Crystal	Space group	System	Functional	Remark	top zone-centre optical mode [cm-1]	lab value
Sc2 Zn1	I4/mmm	-	PET-OMAD-S (machine-learned potential)	without LO-TO splitting	194	-
Ba1 Li2 O2	P-3m1	-	vdW-DF-cx	without LO-TO splitting	535	-
Al1 W2	I4/mmm	-	rev-vdW-DF2	without LO-TO splitting	342	-
PdSn	Cmcm	-	GGA-PBEsol	without LO-TO splitting	181	-
B5N4P	I-4m2	-	GFN1-xTB (tight binding)	without LO-TO splitting	1088	-
wurtzite InAs	-	+1% uniaxial strain along [11-20]	DFT-LDA	without LO-TO splitting	219	InAs (P63mc): highest zone-centre phonon 217.2 cm⁻¹ (nanostructure, 78 K, Raman scattering)
Al1 N3 Zr2	Immm	-	MACE-MPA-0 (machine-learned potential)	without LO-TO splitting	503	-
Mo1 Nb5	Cmmm	-	r²SCAN	without LO-TO splitting	234	-
spinel ZnGa2O4	Fd-3m	-1.5% uniaxial strain along [110]	SevenNet-0+D3(BJ) (machine-learned potential)	without LO-TO splitting	679	unstrained ZnGa2O4 (Fd-3m): highest zone-centre phonon 706 cm⁻¹ (powder, Raman)
LaTi2Ir2	I4/mmm	-	GGA-PBEsol	without LO-TO splitting	286	-
Sc2In3Ga3N8	P3m1	-	PET-OMAD-S (machine-learned potential)	without LO-TO splitting	669	-
S2 Se4 Sn3	P-3m1	on the lattice of Zr3S2Se4	r2SCAN+rVV10	without LO-TO splitting	337	-
Cr1 Ir3	Pm-3m	-1.5% biaxial strain in the (110) plane	GGA-PBEsol	without LO-TO splitting	207	-
Ge1 S2	P6_3mc	on the lattice of TiS2	rVV10	without LO-TO splitting	388	-
As1 Bi2 Sb1 Sr4 Zn2	Cm	-	GGA-PBEsol	without LO-TO splitting	213	-
O8 Si2 Ta1 Y1	I-4m2	-	GGA-PBEsol	without LO-TO splitting	1046	-
alpha-SnS	-	+1.5% biaxial strain in the (001) plane	MACE-MPA-0 (machine-learned potential)	without LO-TO splitting	283	-
Hf2 Se6 Sn1	P-3m1	+1.5% biaxial strain in the (0001) plane	HSE06+D3	without LO-TO splitting	265	-
Au1 Ba2 Cu1	Fm-3m	on the lattice of Ca2AuCu	vdW-DF-cx	without LO-TO splitting	161	-
Ag1 Ba2 Li1 P2	P-6m2	-	PET-OMAD-S+D3(BJ) (machine-learned potential)	without LO-TO splitting	377	-
Hf2 Se6 Ti1	P-3m1	-	rVV10	without LO-TO splitting	255	-
Hg1 Pb2 S4 Zn1	P-42m	-	HSE	without LO-TO splitting	280	-
Cs2KRbAu4Se4	Imm2	+2% uniaxial strain along [100]	r²SCAN	without LO-TO splitting	230	-
Co2 Ga1 La1	R-3m	-	MACE-MPA-0 (machine-learned potential)	doubtful: it relaxed to a cell whose proportions differ from the given one's by over 8%; without LO-TO splitting	247	-